Simulation summary

HSE06 predicts that MgCu2GeTe4 (space group Amm2) has a near-Fermi-level density of states (DOS, window half-width ≈ 0.2 eV) of 0.172 states/eV per atom. r2SCAN+D3(BJ) predicts that CS2 (space group Cmce, orthorhombic) (+1.5% biaxial strain parallel to (010)) has an E_strained − E_unstrained of 0.322 meV/atom and an average in-plane stress (tensile positive) of 0.124 GPa. PBEsol predicts that RbAuSe (space group Cmcm, orthorhombic) (+2% biaxial strain parallel to (001)) has a maximum first-shell Rb–neighbour separation r_max of 4.093 Å and a strain perpendicular to the (001) plane of -1.629 %. TM predicts that PrAgAl3 (space group I4mm, tetragonal) (remark: doubtful: the cell isn't fully relaxed) has a ΔHf of -0.39 eV/atom. HSE06 predicts that ordered Mg0.4Zn0.6S0.4Se0.6 (space group Imm2, orthorhombic) (+2% biaxial strain parallel to (010), zero out-of-plane strain) has a ⟨dNN⟩ of 2.476 Å, a minimum first-shell coordination distance d_min of Mg of 2.480 Å and a maximum first-shell Mg–neighbour separation r_max of 2.593 Å. PET-MAD-S 1.6 (machine-learned potential) predicts that Ag3NO3Se (space group R3c, rhombohedral) (+0.5% strain applied along the [1-100] axis) has a mean atomic volume of 14.9 Å^3/atom. rVV10 gives C6H9BrN2S2 (space group C2/c) a ΔHf of -0.11 eV/atom. PBEsol predicts that VHfS4 (space group I-4, tetragonal) (FM state) has an a of 5.377 Å, a unit cell dimension c of 10.05 Å, a crystallographic density Dx of 4.087 g/cm3 and a ⟨dNN⟩ of 2.226 Å. HSE06 gives La4ZnAg5 (space group Amm2, orthorhombic) a ΔHf of -0.29 eV/atom. PBEsol predicts that Nb2Co3Al3 (space group P4mm) (+1.5% uniaxial strain along [110]) has a mean atomic volume of 13.6 Å^3/atom. PET-MAD-S 1.6 (machine-learned potential) predicts that Mg3CuTi4N8 (space group P1, triclinic) has a mean atomic volume of 11.3 Å^3/atom. r2SCAN+rVV10 predicts that CdI2-type NiO2 (applied [11-20]–[1-100] shear of +1.12%) has a calculated band-gap energy of 1.12 eV. r2SCAN+rVV10+SOC predicts that W3Ru4Ti (space group I4/mmm) (on the lattice of Nb3Ru4Ti) has a near-Fermi-level density of states (DOS, window half-width ≈ 0.2 eV) of 0.716 states/eV per atom. PBEsol gives CrAu4 (space group I4/m, tetragonal) (FM configuration) a near-Fermi-level density of states (DOS, window half-width ≈ 0.4 eV) of 0.615 states/eV per atom, an electron spin polarization in an energy window around EF of 48.27 % and a max. atomic spin moment ms of 3.398 μ_B. When CrAu4 (Au4X structure, I4/m) is measured, the ordered moment is 3.2 μB (for Cr, literature magnetic measurement). PBEsol gives TaPt6Ni2 (space group C2/m, monoclinic) a mean atomic volume of 14.2 Å^3/atom. PBEsol predicts that CsKGe2Sb2 (space group P3m1) has a softest optical mode frequency at q = 0 (negative if unstable) of 36.54 1/cm, an onset energy of strong light absorption (abs. coeff. 10/μm) of 1.381 eV, a 589 nm reflectivity of 42.12 %, a real part of the complex refractive index at 589 nm of 4.230, a k at 589 nm of 1.371 and a real part of the complex refractive index at 193 nm of 0.886.